Computed values

Zr<sub>5</sub>S<sub>8</sub> [#166]; r2SCAN meta-GGA; atomic volume 21.1 Å³ per atom
vanadium antimonate (VSbO<sub>4</sub>) [#109]; r2SCAN meta-GGA; atomic volume 11.0 Å³ per atom
CaAu<sub>0.25</sub>Cu<sub>0.75</sub>In<sub>2</sub> [#63], configurationally random alloy; r2SCAN meta-GGA; atomic volume 22.5 Å³ per atom
Ca0.875La0.125VO3 [Pnma], random alloy; r2SCAN+U; atomic volume 10.9 Å³ per atom
AlP0.892As0.108 [F-43m], random alloy; r2SCAN meta-GGA; atomic volume 20.8 Å³ per atom
HfY<sub>4</sub>N<sub>5</sub> [#79]; r2SCAN meta-GGA; atomic volume 13.9 Å³ per atom
(Sb<sub>0.625</sub>Rh<sub>0.375</sub>)<sub>2</sub>Te<sub>3</sub> [#166], configurationally random alloy; r2SCAN+rVV10; atomic volume 29.1 Å³ per atom
MgTeSe (62.2% Se) [#216], configurationally random alloy; r2SCAN+rVV10; atomic volume 28.6 Å³ per atom
Bi<sub>0.75</sub>Sc<sub>0.25</sub>FeO<sub>3</sub> [#161], configurationally random alloy; r2SCAN+U; atomic volume 12.0 Å³ per atom
Ni<sub>2</sub>Si<sub>0.75</sub>Ge<sub>0.25</sub>O<sub>4</sub> [#227], configurationally random alloy; r2SCAN+U; atomic volume 9.5 Å³ per atom
(Ga<sub>0.625</sub>Co<sub>0.375</sub>)<sub>2</sub>O<sub>3</sub> [#12], configurationally random alloy; r2SCAN meta-GGA; atomic volume 10.3 Å³ per atom
Sr2Ti6O13 [C2/m]; r2SCAN+U; atomic volume 12.4 Å³ per atom; vs experimental value: volume 12.38 Å³/atom (diffraction)